[r2SCAN] Sr2LuSbO6 in R-3: electronic permittivity = 3.76, lowest optical vibration at Γ = 25 cm⁻¹, highest vibration at Γ, with the longitudinal shift = 766 cm⁻¹, mean frequency of the polar vibrations = 116 cm⁻¹
[r2SCAN] BaAlH5 (barium aluminum hydride) in Pna2_1: electronic permittivity = 4.33, lowest optical vibration at Γ = 55 cm⁻¹, highest vibration at Γ, with the longitudinal shift = 1750 cm⁻¹
[PBEsol] AcOBr in P4/nmm: electronic permittivity = 4.56, lowest optical vibration at Γ = 87 cm⁻¹, highest vibration at Γ, with the longitudinal shift = 496 cm⁻¹, mean frequency of the polar vibrations = 115 cm⁻¹
[r2SCAN] NaVO3 (sodium vanadium oxide) in R3m: electronic permittivity = 5.15, lowest optical vibration = 149 cm⁻¹, highest vibration at Γ, with the longitudinal shift = 936 cm⁻¹, frequency of Na in step with its own copies = 155 cm⁻¹
[r2SCAN] SnS (tin sulfide) in P2_1/m: electronic permittivity = 14.04; vs experiment: SnS (Pnma): electronic permittivity 14 (single crystal, along c, 300 K, oscillator fit to polarised far-infrared reflectivity)
[r2SCAN] KYS2 (potassium yttrium sulfide) in R-3m: electronic permittivity = 4.45
[r2SCAN] LiGeBr3 in P6_3: electronic permittivity = 4.50
[r2SCAN] PbHgSeCl2 in Cmcm: electronic permittivity = 6.18, lowest optical vibration at Γ = 16 cm⁻¹, highest vibration at Γ, with the longitudinal shift = 256 cm⁻¹, mean frequency of the polar vibrations = 44 cm⁻¹
[r2SCAN] CaNH in Pnma: electronic permittivity = 4.41, lowest optical vibration at Γ = -51 cm⁻¹, highest vibration at Γ, with the longitudinal shift = 3379 cm⁻¹
[r2SCAN] M'-LuTaO4 in P2/c: electronic permittivity = 4.40, lowest optical vibration at Γ = 93 cm⁻¹, highest vibration at Γ, with the longitudinal shift = 829 cm⁻¹; vs experiment: electronic permittivity 4.18 (M'-type fergusonite, P2/a, ceramic, 300 K, infrared reflectivity fit)
[r2SCAN] ScCl3 (scandium chloride) in R-3: electronic permittivity = 3.06, lowest optical vibration = 80 cm⁻¹, highest vibration at Γ, with the longitudinal shift = 391 cm⁻¹, largest principal refractive index = 1.80, largest principal Born charge of Sc = 3.90 e
[r2SCAN] Cs12Zr6AsF33 in P1: electronic permittivity = 2.57, lowest optical vibration = 18 cm⁻¹, highest vibration at Γ, with the longitudinal shift = 579 cm⁻¹, largest principal Born charge of Zr = 6.91 e, largest principal refractive index = 1.71
[HSE06] cubic Tl2SiF6: electronic permittivity = 2.34, lowest optical vibration at Γ = 40 cm⁻¹, highest vibration at Γ, with the longitudinal shift = 772 cm⁻¹
[r2SCAN] PbZnF6 (lead zinc fluoride) in R-3: electronic permittivity = 2.69, lowest optical vibration at Γ = 119 cm⁻¹, highest vibration at Γ, with the longitudinal shift = 561 cm⁻¹
[r2SCAN] hexagonal ZnTe in P6_3mc: electronic permittivity = 7.65, lowest optical vibration at Γ = 43 cm⁻¹, highest vibration at Γ, with the longitudinal shift = 205 cm⁻¹, mean frequency of the polar vibrations = 177 cm⁻¹; vs experiment: ZnTe (sphalerite, F-43m): electronic permittivity 7.28
[r2SCAN] NaLiCrO4 (sodium lithium chromium oxide) in Imma: electronic permittivity = 3.18, lowest optical vibration = 55 cm⁻¹, highest vibration at Γ, with the longitudinal shift = 995 cm⁻¹, frequency of Li in step with its own copies = 263 cm⁻¹
[r2SCAN] Pr2Ti2O5S2 in I4/mmm: electronic permittivity = 6.20, lowest optical vibration = 44 cm⁻¹, highest vibration at Γ, with the longitudinal shift = 1027 cm⁻¹, largest principal refractive index = 2.50, largest principal Born charge of Ti = 7.10 e
[r2SCAN] Tl2HfF6 (thallium hafnium fluoride) in F-43m: electronic permittivity = 2.41, lowest optical vibration at Γ = -85 cm⁻¹, highest vibration at Γ, with the longitudinal shift = 603 cm⁻¹
[PBEsol] Li3AlF6 (lithium aluminum fluoride) in C2: electronic permittivity = 1.99, lowest optical vibration at Γ = 172 cm⁻¹, highest vibration at Γ, with the longitudinal shift = 712 cm⁻¹, polar coupling factor 1/ε∞ − 1/ε0 = 0.361
[r2SCAN] LiCuMgS2 in P3m1: electronic permittivity = 5.50, lowest optical vibration = 68 cm⁻¹, highest vibration at Γ, with the longitudinal shift = 402 cm⁻¹, frequency of Li in step with its own copies = 227 cm⁻¹
[r2SCAN] Cd2At2IO9(IO3) in P21: electronic permittivity = 4.65
[r2SCAN] Li2O2 (lithium oxide) in Pnnm: electronic permittivity = 2.53, lowest optical vibration = 87 cm⁻¹, highest vibration at Γ, with the longitudinal shift = 881 cm⁻¹, polar coupling factor 1/ε∞ − 1/ε0 = 0.249
[r2SCAN] HgGaF4 (mercury gallium fluoride) in P2/m: electronic permittivity = 2.67, lowest optical vibration at Γ = -73 cm⁻¹, highest vibration at Γ, with the longitudinal shift = 635 cm⁻¹
[r2SCAN] Rb2W2O7 (rubidium tungsten oxide) in P2_1/c: electronic permittivity = 3.74, lowest optical vibration at Γ = 31 cm⁻¹, highest vibration at Γ, with the longitudinal shift = 921 cm⁻¹